Calculated properties

## BiCd₄O(BO₃)₃ (space group Cm, monoclinic)
G0W0@r²SCAN results
bandgap calculated with G0W0: 4.04 eV

## Ti₆Pd₇Al₁₆(111) (space group Fm3̄m, cubic)
DFT-r2SCAN results
surface energy γ: 1.6 J/m2

## Mg₂InAsN₄ (space group Pmn2₁, orthorhombic)
G0W0 with spin-orbit coupling results
calculated energy gap: 3.3 eV

## HoGa (space group Cmcm)
DFT-r2SCAN results
density: 8.37 g/cm3
decomposition energy (negative if stable): -43 meV/atom
D(EF): 0.54 per eV per atom

## Mg2CdS3 (space group Fdd2)
DFT-r2SCAN results
magnetization M: 0.0 Bohr magnetons per atom

## CaCd₇Zn₈Se₈S₈ (space group P1, triclinic)
DFT-r2SCAN results
enthalpy of formation: -0.9 eV atom⁻¹

## YMgCo₂Ni₂ (space group Imm2, orthorhombic)
DFT-PBEsol results
magnetization M: 0.4 Bohr magnetons per atom

## α-Cr₂O₃, neutral vacancy on the Cr sublattice
r²SCAN+U results
change in net magnetic moment per vacancy: 0.00 μ_B

## Sc₂FeIr₅B₂(111) (space group P4/mbm, tetragonal)
DFT-r2SCAN results
surface energy γ: 2.6 J/m2

## Y2PdAl (space group P4/mmm), (102) surface
DFT-r2SCAN results
surface energy γ: 1.1 J/m2

## Cs₂MnCl₆ (space group Fm3̄m, cubic)
r²SCAN+U+rVV10 results
magnetization M: 0.0 Bohr magnetons per atom

## Cu₂MnSiSe₄ (space group Pmn2₁, orthorhombic)
r²SCAN+rVV10 results
bulk modulus B: 70 GPa

## BaMg(CO3)2 (space group R-3c)
DFT-r2SCAN results
cell volume per atom: 12 Å^3/atom
experiment: BaMg(CO3)2 (R32): volume = 12.21 Å³/atom (diffraction)

## MgZnSnO4 (space group P4122)
DFT-HSE06 results
magnetization M: 0.0 Bohr magnetons per atom

## Ti₈SiO₃(CO₃)₁₅ (space group P1, triclinic)
r²SCANh results
magnetization M: 0.0 Bohr magnetons per atom

## Ca4ZnO5 (space group R-3m)
r²SCAN+U, scaled to measurement results
r²SCAN+U emission energy Eem of Mn²⁺: 1.68 eV

## Ca₂Ag₅Zn₅ (space group Pmmm, orthorhombic)
DFT-r2SCAN results
cell volume per atom: 19 Å^3/atom

## thio-LISICON Li₄GeS₄, metal: Li
r²SCAN+rVV10 results
cathodic limit vs. Li: 1.81 V
Li capacity of the first reduction step: 469 mAh/g
oxidation potential vs. Li metal: 2.37 V
specific capacity for lithium removal in the first oxidation step: 234 mAh/g

## NdPt (space group Pnma), (210) surface
DFT-r2SCAN results
work function Φ: 3.2 eV

## K₂MgTe₂ (space group Ibam, orthorhombic)
derived from HSE06, and from the study of doping limits (r²SCAN+rVV10, against HSE06's band edges) results
energy difference between the n-type and p-type doping limits: 2.80 eV

## AlAsO₃ (space group Pnma, orthorhombic)
rev-vdW-DF2 results
density: 5.01 g/cm3
decomposition energy (negative if stable): 182 meV/atom

## orthorhombic CaZrO₃
DFT-r2SCAN results
bulk modulus B: 163 GPa
experiment: bulk modulus = 154 GPa

## U₃Pt₃Sn₄ (space group I4̄3d, cubic)
DFT-r2SCAN results
surface energy of the most stable facet and termination: 0.89 J/m2
Φ (lowest-energy face, lowest-energy termination): 4.34 eV

## Mg₂Al₂Se₃S₂ (space group P3̄m1, trigonal)
optB86b-vdW results
calculated energy gap: 1.4 eV

## RuSn(110) (space group Pm3̄m, cubic)
DFT-r2SCAN results
surface energy γ: 1.0 J/m2

## BaTbAgTe₃ (space group Cmcm, orthorhombic)
DFT-r2SCAN results
density: 6.63 g/cm3
decomposition energy (negative if stable): -30 meV/atom

## TiFe₂Co₅ (space group Pbam, orthorhombic)
DFT-r2SCAN results
cell volume per atom: 12 Å^3/atom

## Tl₃MnO₄ (space group P6₃, hexagonal)
r²SCAN+U results
bulk modulus B: 11 GPa

## AgCd2GaTe4 (space group I-4)
r²SCAN+rVV10 results
density: 5.86 g/cm3
decomposition energy (negative if stable): 11 meV/atom
cohesive energy: 2.76 eV atom⁻¹

## In₃₂RhS₃₁ (space group P1, triclinic)
DFT-r2SCAN results
cell volume per atom: 25 Å^3/atom

## orthorhombic MgGeN2 (space group Pna21)
the study of doping limits (r²SCAN+rVV10, against HSE06's band edges) results
EC − EF at the n-type doping limit: 0.64 eV
lowest Fermi level attainable by p-type doping, referenced to the VBM: 1.13 eV
higher of the two doping limits, each measured into the gap from its band edge: 1.13 eV

## 2H-SiC(101̄0) (space group P6₃mc, hexagonal)
band alignment in G0W0 (on r²SCAN's bands) results
G0W0 ionization potential: 6.69 eV
G0W0 electron affinity of the most stable surface: 3.19 eV
experiment: SiC (4H, P63mc): electron affinity = 3.5 eV (300 K); SiC (phase not stated): ionisation energy = 6.5 eV (approximate value)